DFT results

Crystal; Space group; Case; Theory; Remark; Result; experiment
Ni4AuCuSn2; Amm2, no. 38; -; PBEsol; -; mean atomic volume 13.6 Å3/atom; -
Hg3S2Te; P3m1; -; Stillinger-Weber (force field); -; "elastic stiffness c44 17.67 GPa; Voigt-Reuss-Hill Poisson ratio ν_VRH 0.357; polycrystalline P-wave velocity 3.154 km/s; polycrystalline transverse sound velocity 1.485 km/s; θ_D from elastic constants 164.7 K"; -
cubic SrHfO3; Pm-3m; -; rSCAN; -; calculated E_g^dir 4.669 eV; SrHfO3 (Pnma): band gap = 6.1 eV (film, spectroscopic ellipsometry)
Ti3Sb; Pm-3n, no. 223; -; PBE; -; DOS within ~0.2 eV of E_F 1.707 states/eV per atom; -
RuCo2NiSi8; Pmmm, no. 47; +1.5% biaxial strain in the (001) plane; r2SCAN; -; "longest Ru bond length in the first coordination shell 2.451 angstrom; out-of-plane strain normal to (001) -1.690 %"; -
Sn3P4; P6_3/m, no. 176; -; PBE; without LO-TO splitting; highest phonon wavenumber at q = 0 (without LO–TO splitting) 356 cm^-1; -
Ti4MnBi2; I4/mcm, no. 140; -; PBE; -; magnetic moment 0.09 Bohr magnetons per atom; -
RbK5Cl6; C2/m; +2.25% biaxial strain in the (100) plane, other dimensions held; PBE+D3; -; "direction-averaged hole mass m_h (harmonic mean) 1.889 mₑ; energy difference ΔE with respect to the unstrained lattice 3.534 meV atom⁻¹; average in-plane stress (tensile positive) 0.717 GPa"; -
BaSrHf2O6; P4/nbm, no. 125; -; PBE; -; E − E(I-42m ordering) -0.957 meV atom⁻¹; -
Cd2Re2O7; Fd-3m, no. 227; -; WC; -; magnetic moment 0.00 Bohr magnetons per atom; -
W2RuFe3; Ama2, no. 40; -; MACE-MPA-0 (machine-learned potential); without LO-TO splitting; highest phonon wavenumber at q = 0 (without LO–TO splitting) 319 cm^-1; -
WReO6; -; nanosheet, +4.8% biaxial strain in its plane; PBE; doubtful; work function Φ 5.82 eV; -